Calculated properties

| Formula | Space group | Case | Theory | Remark | Result | lab value |
|---|---|---|---|---|---|---|
| CaI2 | R-3m | neutral I vacancy, 36-atom cell | r2SCAN+D3(BJ) | - | net μ_spin per cell 1 Bohr magnetons; largest atomic spin magnetic moment 0.085 Bohr magnetons | - |
| Ga3ZnY2 | #156 | - | r2SCAN meta-GGA | - | E_f -0.7 eV atom⁻¹ | - |
| hexagonal La2O3 | - | Ge_O center (6-fold site), 1 in 18 | DFT (PBEsol) | doubtful: two programs disagree under PBEsol | largest atomic spin magnetic moment 0.621 Bohr magnetons | - |
| BiCsSTe | #160 | Va_Te (q = 0) center, 28-atom cell | HSE06 hybrid DFT | - | theoretical max. energy gap near E_F 1.702 eV; theoretical energy gap between occupied and unoccupied states 1.702 eV | - |
| Ba3OS2 | #164 | Va_Ba (q = 0) center (next to 3 O and 3 S), 24-atom cell | DFT (PBEsol) | - | net μ_spin per cell 1.957 Bohr magnetons; largest atomic spin magnetic moment 0.157 Bohr magnetons | - |
| Ra2ScWO6 | Fm-3m | neutral Ra vacancy, 40-atom cell, from the pure elements | HSE06 hybrid DFT | doubtful: it includes the strain energy of another functional's geometry | ΔE_f 2.2 eV | - |
| antifluorite ReK2Br6 | #225 | - | PET-OMat-S (machine-learned potential) | not the ground state | E_f -1.1 eV atom⁻¹ | formation enthalpy = -1036 kJ/mol (solution thermochemistry) |
| PbCaBa | #129 | (100)-oriented surface, 10.5 Å film | DFT (PBEsol) | - | surface energy 0.6 J/m^2 | - |
| In3Hf5 | - | (110) film, about 11 Å thick ({100} on the underlying cubic axes), with Mg for the outermost In | r2SCAN meta-GGA | - | electron work function 3.9 eV | - |
| Rh2TbGe2 | #139 | - | HSE06 hybrid DFT | doubtful: the run may have ended in a false, metastable or unconverged electronic or spin state | magnetic moment 1.2 μB per atom | saturation moment per atom = 1.76 μB (in a saturating field, 1.5 K, extraction magnetometry) |
| ScBa2O4 | #139 | (100)-oriented surface, 6.2 Å film | DFT (PBEsol) | - | surface energy 0.8 J/m^2 | - |
| In2Al6P5As3 | P3m1 | neutral P vacancy (site 3 of 5), 48-atom cell, from the pure elements | r2SCAN+rVV10 | doubtful | ΔE_f 2.9 eV | - |
| MoVNb2 | #216 | (110)-oriented surface, 6.7 Å film | WC | - | electron work function 4.3 eV | - |
| VTiO4 | #20 | (110)-oriented surface, 9.2 Å film | HSE06 hybrid DFT | doubtful: the cells may differ in a second way, such as a distortion that only some of them made, so their differences needn't come from the stated change | E_vac − E_CBM 4.2 eV | - |
| Ge6S3SeTe2 | #1 | Sb_Te center (site 1 of 2), 1 in 4 | HSE06 hybrid DFT | doubtful: it includes the strain energy of another functional's geometry | energy of substitution 0.8 eV | - |
| 2H delafossite AlCuO2 | - | Sb_Cu center, 1 in 8 | DD-PBE0 | - | theoretical energy gap between occupied and unoccupied states 0.000 eV | - |
| InZnLa6 | #139 | - | DFT (PBEsol) | without LO-TO splitting | highest-frequency Γ mode without LO–TO splitting 136 cm-1 | - |
| WMoSe2Te2 | Pmm2 | I substituting for Te (next to 3 W), 1 in 8 | r2SCAN+D3(BJ) | - | cell length a 3.414 angstrom; lattice constant b 13.64 angstrom; unit-cell parameter c 5.930 angstrom; average nearest-neighbor distance at the 3-coordinate dopant site 2.757 angstrom; volume change per atom -0.169 % | - |
| CrLaCl5F | #107 | - | HSE06 hybrid DFT | - | largest atomic spin magnetic moment 2.619 Bohr magnetons | - |
| Au3PdHf2 | #99 | (110)-oriented surface, 9.9 Å film | r2SCAN meta-GGA | - | mean density of states in a window of roughly ±0.2 eV centred on E_F 0.489 states/eV per atom | - |
| RhCuLaGe2 | #119 | (100)-oriented surface, 6.3 Å film | DFT (PBEsol) | - | surface energy 1.4 J/m^2 | - |
| ordered ZnTe0.5Se0.5 | #99 | - | r2SCAN+rVV10+SOC | - | theoretical E_gap 1.1 eV | ZnTe0.5Se0.5 (alloy, F-43m): band gap = 2.3 eV |
| Cu3CaS3 | #148 | Sr_Ca center, 1 in 8 | HSE06 hybrid DFT | - | mean density of states in a window of roughly ±0.4 eV centred on E_F 0.468 states/eV per atom | - |
| Ni7Pd | #225 | Ni_Pd (q = 0) center, 32-atom cell, Ni-rich | PET-OMat-S (machine-learned potential) | - | ΔE_f 0.0 eV | - |